MoLiPO5 in Pnma, orthorhombic by DFT-LDA => electronic density of states near the Fermi level (within about 0.4 eV) 0.272 states/eV per atom, spin polarization around the Fermi energy 11.54 %, maximum spin magnetic moment on a single atom 0.759 μB
Sn6SSe3Te2 in C2/m, monoclinic, in the unit cell of Ge6SSe3Te2 by r²SCAN => electronic density of states near the Fermi level (within about 0.4 eV) 0.147 states/eV per atom
In4B4As3Sb5 in Pmm2, orthorhombic by optB88-vdW => electronic density of states near the Fermi level (within about 0.4 eV) 0.160 states/eV per atom
NbLi8O6 in R-3, rhombohedral by WC (remark: doubtful) => electronic density of states near the Fermi level (within about 0.4 eV) 0.309 states/eV per atom
Ni2FeMn in Imm2, orthorhombic, +1% (100) biaxial strain, out-of-plane dimension fixed by GGA-PBEsol => electronic density of states near the Fermi level (within about 0.4 eV) 1.376 states/eV per atom, maximum spin magnetic moment on a single atom 2.410 μB, elastic strain energy 2.529 meV per atom, mean in-plane normal stress in the tension-positive convention 3.619 GPa
Mo2WTaS8 in Pmm2, orthorhombic by PBE+D3(BJ) => electronic density of states near the Fermi level (within about 0.4 eV) 0.229 states/eV per atom
Nb5As6 in P63/mcm, hexagonal by SCAN => electronic density of states near the Fermi level (within about 0.4 eV) 0.576 states/eV per atom
Ti7HfN8 in P2/m, monoclinic by LAK => electronic density of states near the Fermi level (within about 0.4 eV) 0.385 states/eV per atom
palladium monosilicide (PdSi) in Pnma, orthorhombic, in the unit cell of NiSi by GGA-PBE => electronic density of states near the Fermi level (within about 0.4 eV) 0.218 states/eV per atom
Fe5B2P in I4/mcm, tetragonal, +4.5% (001) biaxial strain, out-of-plane dimension fixed by GGA-PBEsol => electronic density of states near the Fermi level (within about 0.4 eV) 0.907 states/eV per atom, spin polarization around the Fermi energy -44.54 %, maximum spin magnetic moment on a single atom 2.192 μB, mean in-plane normal stress in the tension-positive convention 18.73 GPa [expt.: unstrained Fe5B2P (tetragonal, I4/mcm): ordered moment = 1.73 μB (for Fe, magnetization)]
A-site-ordered perovskite V4Mn3CaO12 by PW91 => electronic density of states near the Fermi level (within about 0.4 eV) 0.423 states/eV per atom, spin polarization around the Fermi energy 79.58 %, maximum spin magnetic moment on a single atom 3.866 μB
LaFe4P12 in Im-3 by GGA-PBE (remark: doubtful) => electronic density of states near the Fermi level (within about 0.4 eV) 0.305 states/eV per atom